Calculated properties

| Formula | Symmetry | Case | Method | Remark | Result | experiment |
|---|---|---|---|---|---|---|
| Hf3ZrC2N2 | Pmm2 | - | DFT (PBEsol) | - | λep 0.347; mean free path of electrons at 300 K 12.00 nm | - |
| TaSi | P2₁3, No. 198 | - | DFT (PBEsol) | - | λep 0.328; mean free path of electrons at 300 K 8.369 nm | - |
| TaNbB4 | Pmma | 2 + 2 superlattice | DFT (r2SCAN) | - | λep 0.911; mean free path of electrons at 300 K 5.964 nm | - |
| LiAu₂Si | Fm3̄m, No. 225 | - | DFT (PBEsol) | doubtful: two programs disagree under PBEsol | λep 0.685 | - |
| HfNbCN | Pmma | - | DFT (r2SCAN) | - | λep 0.600; mean free path of electrons at 300 K 4.976 nm | - |
| AuZnIn | F4̄3m, No. 216 | - | DFT (r2SCAN) | doubtful: two programs disagree under PBEsol | λep 0.537 | - |
| TaNb₂CN₂ | Cm, No. 8 | - | DFT (r2SCAN) | - | λep 0.356; mean free path of electrons at 300 K 5.341 nm | - |
| Ba3Y | Fm-3m | - | DFT (r2SCAN) | - | λep 0.367; mean free path of electrons at 300 K 5.598 nm | - |
| PtPd₅ | P6̄m2, No. 187 | same cell size and shape as PtAg₅ | DFT (PBEsol) | doubtful | λep 0.905 | - |
| BaSrCuAg | F4̄3m, No. 216 | - | DFT (r2SCAN) | - | λep 0.499; mean free path of electrons at 300 K 4.952 nm | - |
| Au₇Rh | Fm3̄m, No. 225 | - | DFT (r2SCAN) | - | λep 0.454; mean free path of electrons at 300 K 10.09 nm | - |
| SrPd | Cmcm, No. 63 | - | DFT (r2SCAN) | doubtful | λep 0.109; mean free path of electrons at 300 K 31.07 nm | - |
| Ti4CN2O | P2/m | - | DFT (r2SCAN) | - | λep 0.497; mean free path of electrons at 300 K 5.088 nm | - |
| NbZr₃ | Pmm2, No. 25 | - | DFT (PBEsol) | - | λep 1.006; mean free path of electrons at 300 K 2.231 nm | - |
| NbMoPtAl₅ | Pmm2, No. 25 | - | DFT (r2SCAN) | - | λep 0.366; mean free path of electrons at 300 K 5.559 nm | - |
| hexagonal close-packed Zr | - | applied [112̄0]–[0001] shear of +1.5% | DFT (PBEsol) | - | λep 0.719; mean free path of electrons at 300 K 3.031 nm | unstrained Zr (hcp, P63/mmc): electron–phonon coupling constant 0.41 |
| Ta2NbPt | Fm-3m | - | DFT (r2SCAN) | - | λep 0.914; mean free path of electrons at 300 K 2.223 nm | - |
| CaYCd₂ | Fm3̄m, No. 225 | - | DFT (r2SCAN) | - | λep 0.349; mean free path of electrons at 300 K 7.634 nm | - |
| TaWCN | Pmn2₁, No. 31 | - | DFT (r2SCAN) | - | λep 0.296; mean free path of electrons at 300 K 8.767 nm | - |
| Ta₂ZrN₃ | Ima2, No. 46 | same cell size and shape as Ta₂NbN₃ | DFT (r2SCAN) | - | λep 0.306; mean free path of electrons at 300 K 8.565 nm | - |
| MnP-type WP | Pnma | - | DFT (PBEsol) | - | λep 0.431; mean free path of electrons at 300 K 4.919 nm | electron–phonon coupling constant 0.453 (single crystal, by McMillan's formula, McMillan formula) |
| AuCuSi | F-43m | - | DFT (r2SCAN) | - | λep 0.478; mean free path of electrons at 300 K 10.19 nm | - |
| La2ScSn2 | Immm | on the lattice of La2ScGe2 | DFT (PBEsol) | - | λep 0.323; mean free path of electrons at 300 K 4.097 nm | - |
| rock-salt ZrN | - | - | DFT (PBEsol) | - | λep 0.689; mean free path of electrons at 300 K 6.046 nm | electron–phonon coupling constant 0.67 |